When BaCaZr2O6 (Amm2) is calculated with PBE, the volume is 14.9 Å³ per atom. We ran PBEsol on GeO2 (I4/mmm) and found that its volume is 21.3 Å³ per atom. Experiment gives GeO2 (P42/mnm) a volume of 9.26 Å³/atom (diffraction). When Cu2ZnSnS4 (I-4) is calculated with revPBE, the volume is 21.0 Å³ per atom. In the lab, it shows a volume of 20.02 Å³/atom (293 K, diffraction). We ran PET-MAD-S 1.6 (machine-learned potential) on monoclinic Zr2Ti2Hf3Si5 (C2) (at 6 GPa) and found that its volume is 16.8 Å³ per atom. We ran GFN1-xTB (tight binding) on SC16 GaAs (at 6 GPa) and found that its volume is 20.2 Å³ per atom. When GaAs (F-43m) at ambient pressure is measured, the volume is 22.59 Å³/atom (diffraction). When trigonal Ca3P2As4I4 (P3m1) is calculated with PET-OMAD-S (machine-learned potential) (remark: doubtful: it relaxed to a cell whose proportions differ from the given one's by over 8%), the volume is 30.2 Å³ per atom. When orthorhombic Mo2S3Se (Pmn2_1) (-3% biaxial strain parallel to (010)) is calculated with PBE+D3(BJ), the volume is 17.0 Å³ per atom. When gamma′-Ni3Al (Pm-3m) is calculated with PBEsol, the volume is 10.9 Å³ per atom. We ran PET-OMat-S (machine-learned potential) on Pb4HgS4Se (Cm) and found that its volume is 28.7 Å³ per atom. When tetragonal CaYPS (P4/mmm) (-1.6% biaxial strain parallel to (100)) is calculated with MACE-MPA-0 (machine-learned potential), the volume is 22.5 Å³ per atom. When tetragonal LaBiAl2O6 (P4_2/mcm) (at 8 GPa) is calculated with PET-OMAD-S (machine-learned potential), the volume is 10.4 Å³ per atom. We ran PBE on tetragonal AlInGa2Sb4 (P-4m2) (-1.5% biaxial strain parallel to (100)) and found that its volume is 31.0 Å³ per atom. We ran PW91 on orthorhombic KLaTi2O6 (Amm2) (+0.5% biaxial strain parallel to (001)) and found that its volume is 12.3 Å³ per atom. We ran rigid-ion Morse (force field) on monoclinic GeSi2O6 (C2) and found that its volume is 13.7 Å³ per atom. When Ta3S2 (Aem2) (-1.5% biaxial strain in the (100) plane) is calculated with PBE, the volume is 18.1 Å³ per atom. In experiments on unstrained Ta3S2 (Aem2), the volume is 18.05 Å³/atom (diffraction). We ran TPSS on orthorhombic TiNbGe2Si2 (F222) and found that its volume is 15.1 Å³ per atom.